Task: estimate the MACE-MPA-0 (machine-learned potential) result for MgNb2O6 in P-421m, #113.
Answer: E_form -2.8 eV per atom
In experiments on MgNb2O6 (Pbcn), the formation enthalpy is -2576 kJ/mol (powder, DSC heat of reaction of MgO with Nb2O5).

Q: What does r2SCAN meta-GGA give for BaCdMn2O6 in P-6m2, #187 (remark: doubtful: it includes the strain energy of another functional's geometry)?
A: The E_form is -2.0 eV per atom.

Task: estimate the GGA-PBEsol result for PdS2 in I41/amd (remark: doubtful: it includes the strain energy of another functional's geometry).
Answer: E_form 0.1 eV per atom
Experiment gives PdS2 (Pbca) a formation enthalpy of -81.2 kJ/mol, or -0.281 eV/atom (298 K).

Task: estimate the PBE+D3(BJ) result for CaCd2Sb2 in P-3m1.
Answer: E_form -0.4 eV per atom

Task: estimate the GGA-PBEsol result for ordered Sc0.5In0.5N in P-6m2, #187.
Answer: E_form -0.9 eV per atom

Task: estimate the LAK result for Al3P5N8 in Pmm2, #25 (remark: doubtful: it includes the strain energy of another functional's geometry).
Answer: E_form 0.1 eV per atom

Task: estimate the GGA-PBE result for rock-salt CsBr in Fm-3m.
Answer: E_form -1.9 eV per atom
When CsBr (Pm-3m) is measured, the formation enthalpy is -395 kJ/mol (298 K).

Q: What does SCAN give for ZrWC in P3m1?
A: The E_form is -0.4 eV per atom.

Q: What does r2SCAN meta-GGA give for tetragonal InTe?
A: The E_form is -0.4 eV per atom.
Experiment gives it a formation enthalpy of -71.2 kJ/mol (298.15 K, direct synthesis in a calorimetric bomb).

Task: estimate the r2SCAN+D4 result for ordered InSe0.5S0.5 in P-6m2, #187 (remark: doubtful: it includes the strain energy of another functional's geometry).
Answer: E_form -0.7 eV per atom

Task: estimate the AM05 result for Ru2CoNi in P2/m (remark: doubtful: it includes the strain energy of another functional's geometry).
Answer: E_form 0.4 eV per atom

Q: What does r2SCAN meta-GGA give for LuPd2Si2 in I4/mmm?
A: The E_form is -0.9 eV per atom.

Task: estimate the PBE+U result for RbGdHgSe3 in Cmcm, #63.
Answer: E_form -1.4 eV per atom

Task: estimate the GGA-PBEsol result for Ti2Nb3CN4 in Immm, #71.
Answer: E_form -1.3 eV per atom

Task: estimate the revPBE result for cubic pyrochlore Ca2Ta2O7 (remark: doubtful: it includes the strain energy of another functional's geometry).
Answer: E_form -3.0 eV per atom

Q: What does DFT-LDA give for TiCoSi in P-62m, #189 (remark: doubtful: it includes the strain energy of another functional's geometry)?
A: The E_form is -0.9 eV per atom.

Q: What does GGA-PBE give for NiCu2 in Fm-3m, #225?
A: The E_form is 0.4 eV per atom.

Q: What does optB86b-vdW give for ordered AlTe0.5Se0.5 in R3m, #160?
A: The E_form is -0.5 eV per atom.

Task: estimate the revPBE result for WVSiN in Pmm2, #25 (remark: doubtful).
Answer: E_form -0.3 eV per atom

Q: What does PET-OMAD-S (machine-learned potential) give for Al4N3P in P-43m, #215?
A: The E_form is -1.0 eV per atom.

Task: estimate the LAK result for CdPbSSe in Pmm2, #25.
Answer: E_form -0.7 eV per atom

Q: What does MACE-MPA-0 (machine-learned potential) give for RuOS in Cmmm, #65 (remark: doubtful: it relaxed to a cell whose proportions differ from the given one's by over 8%)?
A: The E_form is -0.5 eV per atom.

Task: estimate the MACE-MPA-0+D3(BJ) (machine-learned potential) result for BiAlO3 in R-3c, #167.
Answer: E_form -2.3 eV per atom

Task: estimate the r2SCAN meta-GGA result for ordered Ge0.5Sn0.5C in P3m1, #156 (remark: doubtful: it includes the strain energy of another functional's geometry).
Answer: E_form 0.9 eV per atom